Computed values

## Re3CoOs (Cmcm, no. 63)
r²SCAN results
maximum local moment m_max: 1.48 μB
volume magnetization μ_0M: 0.00 T
magnitude of the spin polarization at the Fermi level: 0.00 %
energy of the lowest non-ferromagnetic order relative to the ferromagnetic state: -117 meV per magnetic atom

## MgMnO3 (Pnma, no. 62)
r²SCAN+U results
maximum local moment m_max: 2.55 μB
volume magnetization μ_0M: 0.00 T
energy of the lowest non-ferromagnetic order relative to the ferromagnetic state: -6 meV per magnetic atom
experimental value: MgMnO3 (R-3): ordered moment = 2.527 μB (for Mn, 3 K, powder neutron diffraction)

## Fe2CoPd (Fm-3m, no. 225)
r²SCAN results
maximum local moment m_max: 3.25 μB
volume magnetization μ_0M: 1.96 T
magnitude of the spin polarization at the Fermi level: 79 %
energy of the lowest non-ferromagnetic order relative to the ferromagnetic state: 145 meV per magnetic atom

## NdCrMnB6 (Imm2, no. 44)
r²SCAN results
remark: 4f moments left out
maximum local moment m_max: 2.08 μB
volume magnetization μ_0M: 0.00 T
magnitude of the spin polarization at the Fermi level: 0.00 %
energy of the lowest non-ferromagnetic order relative to the ferromagnetic state: -29.4 meV per magnetic atom

## ReMn3Al5Si3 (P4mm, no. 99)
r²SCAN results
remark: the magnetic order is undecided
maximum local moment m_max: 2.80 μB
volume magnetization μ_0M: 0.17 T
magnitude of the spin polarization at the Fermi level: 30 %
energy of the lowest non-ferromagnetic order relative to the ferromagnetic state: 0.0 meV per magnetic atom

## Mn8FeGe7N16 (P-4, no. 81)
r²SCAN results
maximum local moment m_max: 3.78 μB
volume magnetization μ_0M: 0.12 T
magnitude of the spin polarization at the Fermi level: 96 %
energy of the lowest non-ferromagnetic order relative to the ferromagnetic state: -323 meV per magnetic atom

## Cr2TiV2O10 (P42nm, no. 102)
r²SCAN+U results
maximum local moment m_max: 2.32 μB
volume magnetization μ_0M: 0.00 T
energy of the lowest non-ferromagnetic order relative to the ferromagnetic state: -14 meV per magnetic atom

## Ni2CrWO8 (Pmma)
r²SCAN results
maximum local moment m_max: 1.63 μB
volume magnetization μ_0M: 0.00 T
energy of the lowest non-ferromagnetic order relative to the ferromagnetic state: -9 meV per magnetic atom

## FeNiB2 (Pmn21, no. 31)
r²SCAN results
maximum local moment m_max: 1.70 μB
volume magnetization μ_0M: 0.00 T
magnitude of the spin polarization at the Fermi level: 0.00 %
energy of the lowest non-ferromagnetic order relative to the ferromagnetic state: -38 meV per magnetic atom

## NiPd3O4 (Cmmm, no. 65)
r²SCAN+U results
maximum local moment m_max: 1.60 μB
volume magnetization μ_0M: 0.00 T
magnitude of the spin polarization at the Fermi level: 0.00 %
energy of the lowest non-ferromagnetic order relative to the ferromagnetic state: -14 meV per magnetic atom

## Li2VO2F (P63/mmc)
r²SCAN+U results
maximum local moment m_max: 0.94 μB
volume magnetization μ_0M: 0.00 T
energy of the lowest non-ferromagnetic order relative to the ferromagnetic state: -55 meV per magnetic atom

## Ti3Sn (Cmcm, no. 63)
r²SCAN results
maximum local moment m_max: 0.95 μB
volume magnetization μ_0M: 0.00 T
magnitude of the spin polarization at the Fermi level: 0.00 %
energy of the lowest non-ferromagnetic order relative to the ferromagnetic state: -89 meV per magnetic atom